Computed values

With SevenNet-0 (machine-learned potential), we obtain for Mo2C (Fd-3m) a V/N of 12.7 Å³ per atom.
With LDA, we obtain for MgCd4Zn3O8 (Pm) a V/N of 13.3 Å³ per atom.
Calculations on Mn2AlP3 (P-6m2) (at 9 GPa) with PBEsol yield a V/N of 12.6 Å³ per atom.
In experiments on AgGa (Pm-3m), the volume is 15.94 Å³/atom (diffraction). Calculations on AgGa (R-3m) with PBEsol yield a V/N of 16.6 Å³ per atom.
Calculations on NiAl2O4 (Fd-3m) (-0.75% uniaxial strain along [110]) with PET-OMat-S (machine-learned potential) yield a V/N of 9.7 Å³ per atom.
With PET-MAD-S 1.6+D3(BJ) (machine-learned potential), we obtain for HgZn3Se2Te2 (Pmm2) (+1.5% uniaxial strain along [100]) a V/N of 26.8 Å³ per atom.
With PW91, we obtain for ordered CsI0.75Br0.25 (Im-3m) (at 1.5 GPa) a V/N of 43.6 Å³ per atom.
With PBE, we obtain for Sc5Y2N7 (R-3m) a V/N of 12.4 Å³ per atom.
With PET-OMat-S (machine-learned potential), we obtain for Li4Fe3NiO8 (R-3m) (under biaxial strain of -3.6% in the (0001) plane) a V/N of 8.5 Å³ per atom.
With PBE, we obtain for GaAl2 (I4/mmm) (at 4 GPa) a V/N of 16.2 Å³ per atom.
With PBE, we obtain for Pt4Zn3Si3 (P2/m) a V/N of 16.0 Å³ per atom.
With PBEsol, we obtain for ordered Si0.5Ge0.5O2 (I41md) (-2% [001] uniaxial strain) a V/N of 8.6 Å³ per atom.
Calculations on Sn2SiGeO8 (P1) with PET-MAD-S 1.6 (machine-learned potential) yield a V/N of 17.9 Å³ per atom.
With PBEsol, we obtain for In3AlN3As (P3m1) a V/N of 17.0 Å³ per atom.
With rigid-ion Morse (force field), we obtain for ordered Mg0.5Zn0.5O (Cm) a V/N of 11.8 Å³ per atom.
With PBEsol, we obtain for Zr2TaNbN4 (P-6m2) (under biaxial strain of -0.75% in the (11-20) plane) a V/N of 10.9 Å³ per atom.